First-principles data

YNb (R-3m, No. 166); DFT-PBE; density 6.457 g/cm³; mean nearest-neighbour distance 3.206 angstrom; unit-cell parameter a 3.206 angstrom; c 15.76 angstrom; minimum nearest-neighbour distance for Nb 3.206 angstrom
Mo2CrN3 (Cmc21, No. 36), biaxial ε_∥ = -1.2%, (001) plane; DFT-PBEsol; average DOS within approximately ±0.4 eV of the Fermi level 0.612 states/eV per atom; energy difference ΔE with respect to the unstrained lattice 5.435 meV per atom; mean biaxial stress (tension positive) -8.219 GPa
Ag6InSn (P4/mmm, No. 123), biaxial ε_∥ = -3%, (001) plane; MACE-MPA-0 (machine-learned potential); volume 18.9 Å^3/atom
BaC2 (P6/mmm, No. 191); DFT-PBEsol; formation energy 1.23 eV/atom; vs measured: BaC2 (I4/mmm): formation enthalpy = -18 kcal/mol (298 K)
Bi4PO4I (C2/m, No. 12); DFT-PBEsol (remark: doubtful: the gap is so narrow that the bands may be inverted); hole conductivity effective mass (directional harmonic mean) 0.402 m₀
YNbO4 (P-4m2, No. 115); LAK; volume 11.8 Å^3/atom; vs measured: YNbO4 (C2/c): volume = 12.36 Å³/atom (diffraction)
Co (Fm-3m, No. 225), without spin polarization; DFT (LDA); average DOS within approximately ±0.4 eV of the Fermi level 2.075 states/eV per atom; energy relative to the ferromagnetically initialized state 51.72 meV per Co atom
Ni6In2BiSb (Pmm2), +0.5% biaxial strain in the (100) plane; DFT (r2SCAN); average DOS within approximately ±0.2 eV of the Fermi level 0.556 states/eV per atom; energy difference ΔE with respect to the unstrained lattice 0.473 meV per atom; mean biaxial stress (tension positive) 0.946 GPa
Ti2Al3C4 (P63/mmc, No. 194); MACE-MPA-0 (machine-learned potential); volume 10.9 Å^3/atom
Hf2Ti2AlN3 (P-3m1), -0.75% biaxial strain in the (0001) plane; PET-MAD-S 1.6 (machine-learned potential); energy difference ΔE with respect to the unstrained lattice 1.646 meV per atom; mean biaxial stress (tension positive) -2.865 GPa
ZrS2 (Fm-3m, No. 225); TPSS (remark: doubtful); average DOS within approximately ±0.2 eV of the Fermi level 0.108 states/eV per atom
NaCuH2S2 (Pccm, No. 49), biaxial ε_∥ = -1%, (010) plane; PET-OMat-S+D3(BJ) (machine-learned potential) (remark: doubtful: it relaxed to a cell whose proportions differ from the given one's by over 8%); energy difference ΔE with respect to the unstrained lattice 0.346 meV per atom; mean biaxial stress (tension positive) -0.383 GPa